## tetragonal TiSnPb₂O₆ [P4/mmm, No. 123], at p = 6 GPa
PET-MAD-S 1.6+D3(BJ) (machine-learned potential) results
atomic volume: 12.4 Å3/atom

## monoclinic HfSiC₂ [Cm, No. 8]
DFT (PBEsol) results
atomic volume: 13.1 Å3/atom

## Cu
DFT (PBE) results
remark: doubtful
atomic volume: 11.9 Å3/atom
experimental value: volume = 11.50 Å³/atom (diffraction)

## Ni6In2BiSb [Pmm2]
MACE-MPA-0 (machine-learned potential) results
atomic volume: 16.3 Å3/atom

## tetragonal LuAuCs₂I₆ [P4/mmm, No. 123]
PET-OMat-S (machine-learned potential) results
atomic volume: 46.9 Å3/atom

## SnGe [I-4m2]
GFN1-xTB (tight binding) results
atomic volume: 20.0 Å3/atom

## wurtzite Si₀.₅Ge₀.₅
PW91 results
atomic volume: 21.9 Å3/atom

## Sn2SSe [Pmn21]
PET-MAD-S 1.6 (machine-learned potential) results
remark: doubtful: it relaxed to a cell whose proportions differ from the given one's by over 8%
atomic volume: 26.8 Å3/atom

## BaSr2S3 [P-3m1]
PET-OMat-S (machine-learned potential) results
atomic volume: 29.7 Å3/atom

## Li2GeO3 [Cmc21]
MACE-MPA-0 (machine-learned potential) results
atomic volume: 11.1 Å3/atom
experimental value: volume = 10.66 Å³/atom (diffraction)

## orthorhombic TiTaHf₂O₈ [Pmm2, No. 25]
SevenNet-l3i5 (machine-learned potential) results
atomic volume: 11.0 Å3/atom

## tetragonal Al₃CoTi₂ [P4mm, No. 99], at p = 5 GPa
DFT (PBEsol) results
atomic volume: 13.9 Å3/atom

## NiAs-type CrSb, at p = 5 GPa
r2SCAN meta-GGA results
atomic volume: 20.0 Å3/atom
experimental value: CrSb (P63/mmc) at ambient pressure: volume = 19.88 Å³/atom (diffraction)

## IrCuF8 [Imm2], -0.75% uniaxial strain along [100]
DFT (PBEsol) results
atomic volume: 13.3 Å3/atom

## tetragonal FeNiSe₂ [P-4m2, No. 115]
rev-vdW-DF2 results
remark: not the ground state
atomic volume: 17.9 Å3/atom

## rhombohedral InTe [R3m, No. 160]
DFT-LDA results
atomic volume: 33.3 Å3/atom
experimental value: InTe (Fm-3m): volume = 29.22 Å³/atom (diffraction)